Simulation summary

AlBN₂ (R3m), (0001) biaxial strain, ε∥ = +2%, ε⊥ = 0 by PET-OMat-S (machine-learned potential) (remark: without LO-TO splitting) -> highest zone-center phonon 982 cm⁻¹
NbSnS₄ (P-3m1) by PBE+D3(BJ) (remark: without LO-TO splitting) -> highest zone-center phonon 376 cm⁻¹
InGa₃P₄ (R3m) by DFT-PBEsol (remark: without LO-TO splitting) -> highest zone-center phonon 378 cm⁻¹
HfTaNi₆ (P-6m2) by MACE-MPA-0 (machine-learned potential) (remark: without LO-TO splitting) -> highest zone-center phonon 226 cm⁻¹
Mo₃Co (P4/mmm) by PET-OMat-S (machine-learned potential) (remark: without LO-TO splitting) -> highest zone-center phonon 251 cm⁻¹
AgLiTa₂O₆ (Cmmm) by MACE-MPA-0+D3(BJ) (machine-learned potential) (remark: without LO-TO splitting) -> highest zone-center phonon 882 cm⁻¹
Pb₂SnTiO₆ (P4/mmm) by MACE-MPA-0 (machine-learned potential) (remark: without LO-TO splitting) -> highest zone-center phonon 725 cm⁻¹
α-Ti (P6₃/mmc) by DFT-PBEsol (remark: without LO-TO splitting) -> highest zone-center phonon 194 cm⁻¹
Ruddlesden-Popper Sr₂TiO₄, (100) biaxial strain, ε∥ = +1.5%, ε⊥ = 0 by PET-MAD-S 1.6+D3(BJ) (machine-learned potential) (remark: without LO-TO splitting) -> highest zone-center phonon 548 cm⁻¹; vs experimental value: unstrained Sr2TiO4 (I4/mmm): highest zone-centre phonon = 578 cm⁻¹ (powder, Raman)
fluorite-type LuH₂ (Fm-3m), +0.5% (111) biaxial strain by CHGNet 0.3.0 (machine-learned potential) (remark: without LO-TO splitting) -> highest zone-center phonon 742 cm⁻¹; vs experimental value: unstrained LuH2 (Fm-3m): highest zone-centre phonon = 1200 cm⁻¹ (powder, Raman spectroscopy)
ZrCd₃ (I4/mmm) by PET-OMAD-S (machine-learned potential) (remark: without LO-TO splitting) -> highest zone-center phonon 171 cm⁻¹
TiPtNi2Si8 (Cmmm) by PET-OMat-S (machine-learned potential) (remark: without LO-TO splitting) -> highest zone-center phonon 365 cm⁻¹
KAgO (F-43m) by MACE-MPA-0 (machine-learned potential) (remark: without LO-TO splitting) -> highest zone-center phonon 221 cm⁻¹
InGa₂SbN₄ (P-42m) by GFN1-xTB (tight binding) (remark: without LO-TO splitting) -> highest zone-center phonon 549 cm⁻¹
SiGe (P3m1) by Tersoff (force field) (remark: without LO-TO splitting) -> highest zone-center phonon 504 cm⁻¹; vs experimental value: Si0.5Ge0.5 (diamond-type random alloy, Fd-3m): highest zone-centre phonon = 490 cm⁻¹ (film, 300 K, Raman scattering)
MgGeN₂ (R-3m) by DFT-PBE (remark: without LO-TO splitting) -> highest zone-center phonon 919 cm⁻¹